Computed values

1T-PtSe₂ (P-3m1) by LDA (remark: without LO-TO splitting) -> top optical phonon 220 cm-1
NiRu₂ (C2/m), biaxially strained by -1.5% in the (001) plane by PBE -> density of states within about 0.2 eV of the Fermi level 1.151 states/eV per atom
ScGe₂SbTe₅ (P3m1) by rev-vdW-DF2 -> volume 29 Å³/atom
NbP (Fm-3m) by PET-OMAD-S (machine-learned potential) -> volume 16 Å³/atom
Ti₃ZrSi₄ (Pm) by PBEsol -> shortest distance from Si to its first shell of neighbours 2.392 Å, longest distance from Si to its first shell of neighbours 2.877 Å
HgMgSe₂ (R3m), biaxially strained by +1% in the (10-10) plane by PBEsol -> volume 28 Å³/atom
Al2NAs (P3m1) by PBE -> density of states within about 0.2 eV of the Fermi level 0.112 states/eV per atom, shear modulus (Hill average) 43.08 GPa, Young's modulus (Hill average) 112.5 GPa, elastic constant C11 142.8 GPa, elastic constant C12 74.49 GPa, elastic constant C13 58.48 GPa
ZrS2 (I41/amd) by LDA -> energy of formation -1.6 eV/atom; vs observed: ZrS2 (P-3m1): formation enthalpy -135.3 kcal/mol (298 K)
TiCo (Pm-3m) by PBEsol -> density of states within about 0.2 eV of the Fermi level 1.114 states/eV per atom, mean Fermi velocity 3.274 10⁵ m/s, spin polarisation near the Fermi level 10.05 %, largest spin moment on one atom 0.747 μB, Drude plasma energy (mean over directions) 5.405 eV, resistivity times mean free path, ρλ (mean over directions) 6.632 10⁻¹⁶ Ω m²
rock-salt YbSe (Fm-3m), +1% biaxial strain in the (001) plane by PBE -> volume 26 Å³/atom; vs observed: unstrained YbSe (Fm-3m): volume 26.09 Å³/atom (diffraction)
HInO2 (Pmn21), -3.6% biaxial strain in the (001) plane, other dimensions held by PBE0@PBE -> calculated band gap 4.4 eV; vs observed: HInO2 (Pmn21): optical gap 3.7 eV (at an unstated temperature, by diffuse reflectance, on a powder)
SnWSe₄ (P-6m2) by LDA -> volume 22 Å³/atom
CSi₃ (P-4m2) by PET-OMat-S (machine-learned potential) -> volume 15 Å³/atom
CaMoO3 (Cmcm), -4.5% biaxial strain in the (001) plane by PET-OMat-S (machine-learned potential) (remark: doubtful: it relaxed to a cell whose proportions differ from the given one's by over 8%) -> energy relative to the unstrained cell 46.05 meV/atom, mean in-plane stress, positive in tension -14.10 GPa
Cd₃SeTe₂ (Imm2), biaxially strained by -0.75% in the (010) plane by bond-order (force field) -> volume 31 Å³/atom
NiAs-type MnSe (P6₃/mmc), under biaxial strain of +3% in the (0001) plane, other dimensions fixed by SevenNet-l3i5 (machine-learned potential) -> energy relative to the unstrained cell 14.89 meV/atom, mean in-plane stress, positive in tension 3.996 GPa
GeSn2N4 (I-42d) by r2SCAN+rVV10 -> lowest optical phonon at the zone centre (negative if imaginary) 83.95 cm⁻¹
AlGaO₃ (Cm) by PBEsol -> volume 10 Å³/atom
Al₅CuRu₄ (P-6m2) by PBEsol -> density of states within about 0.2 eV of the Fermi level 0.491 states/eV per atom
Ba2TaSnO6 (P4/mmm) by PBEsol -> density of states within about 0.2 eV of the Fermi level 0.091 states/eV per atom
Al₂NP (P-6m2) by optB88-vdW -> lowest optical phonon at the zone centre (negative if imaginary) -269.4 cm⁻¹
BaS (F-43m) by PBE -> energy relative to the rocksalt structure 229.2 meV/atom
Bi₂MnSr (P4/nmm) by PBEsol -> net moment 0.0 μB/atom
Ga₂InSb₃ (I-4m2) by PBEsol -> bulk modulus 48 GPa